{"formula": "rhombohedral NaBiTi2O6 (sodium bismuth titanate)", "sg": "R3", "case": "uniaxial strain ε = +1.6% along [0001]", "xc": "HSE06", "calculated Eg^dir [eV]": 4.252, "lab value": "unstrained NaBiTi2O6 (alloy, R3c): band gap = 3.26 eV (diffuse reflectance)"}
{"formula": "rhombohedral ordered MgTe0.25Se0.75", "sg": "R3m", "case": "-3% biaxial strain parallel to (0001), zero out-of-plane strain", "xc": "RPBE", "calculated Eg^dir [eV]": 1.641}
{"formula": "hexagonal ordered Ge1.5Si1.5N4", "sg": "P-6", "case": "+1.5% biaxial strain parallel to (0001), zero out-of-plane strain", "xc": "HSE06@PBE", "calculated Eg^dir [eV]": 4.094}
{"formula": "GaAlAs2", "sg": "P3m1", "case": "+4.5% biaxial strain in the (0001) plane", "xc": "HSE06@PBE", "calculated Eg^dir [eV]": 0.660}
{"formula": "tetragonal Cs2 Nb1 O6 Sb1", "sg": "P4/mmm", "xc": "LDA", "remark": "doubtful: the gap is so narrow that the bands may be crossed or inverted", "calculated Eg^dir [eV]": 0.049}
{"formula": "tetragonal ordered Sn0.5Si0.5C", "sg": "P-4m2", "case": "(001) in-plane biaxial strain of +1.6%", "xc": "PBE0", "calculated Eg^dir [eV]": 3.472}
{"formula": "chalcopyrite zinc silicon phosphide", "sg": "I-42d", "xc": "PBE0@PBE", "calculated Eg^dir [eV]": 2.600, "lab value": "smallest direct gap = 2.96 eV (300 K, electroreflectance)"}
{"formula": "monoclinic Bi1 Sb1 Te3", "sg": "P2/m", "case": "uniaxial strain ε = +1% along [010]", "xc": "HSEsol", "calculated Eg^dir [eV]": 0.390}
{"formula": "trigonal O6 Sc1 Y3", "sg": "P3m1", "case": "lattice fixed to that of La3ScO6", "xc": "HSEsol", "calculated Eg^dir [eV]": 5.185}
{"formula": "orthorhombic ordered In0.25Ga0.75N", "sg": "Amm2", "case": "(010) in-plane biaxial strain of -0.5%", "xc": "HSE06@PBE", "calculated Eg^dir [eV]": 1.759, "lab value": "In0.25Ga0.75N (alloy, wurtzite, P63mc): band gap = 2.71 eV (film, spectroscopic ellipsometry)"}
{"formula": "monoclinic Ga1 Se1 Te1 Tl1", "sg": "C2", "xc": "PBEsol", "remark": "doubtful: the gap is so narrow that the bands may be crossed or inverted", "calculated Eg^dir [eV]": 0.461}
{"formula": "trigonal ordered In0.75Ga0.25Te", "sg": "P3m1", "case": "(0001) in-plane biaxial strain of +2%", "xc": "r2SCAN", "calculated Eg^dir [eV]": 0.162}
{"formula": "tetragonal O2 Pb1 Zn1", "sg": "P4mm", "xc": "HSE06@PBE", "calculated Eg^dir [eV]": 3.185}
{"formula": "GeSi2O6", "sg": "C222", "case": "at 6 GPa", "xc": "PBE0", "calculated Eg^dir [eV]": 7.314}
{"formula": "trigonal Mo1 S1 Se3 W1", "sg": "P3m1", "xc": "PBEsol", "calculated Eg^dir [eV]": 1.479}
{"formula": "CsSnI2Br perovskite", "sg": "P4/mmm", "case": "uniaxial strain ε = +1.5% along [100]", "xc": "PBEsol", "remark": "doubtful: the gap is so narrow that the bands may be crossed or inverted", "calculated Eg^dir [eV]": 0.079, "lab value": "CsSnI2Br (alloy, Pm-3m): band gap = 1.37 eV (film, optical absorption onset)"}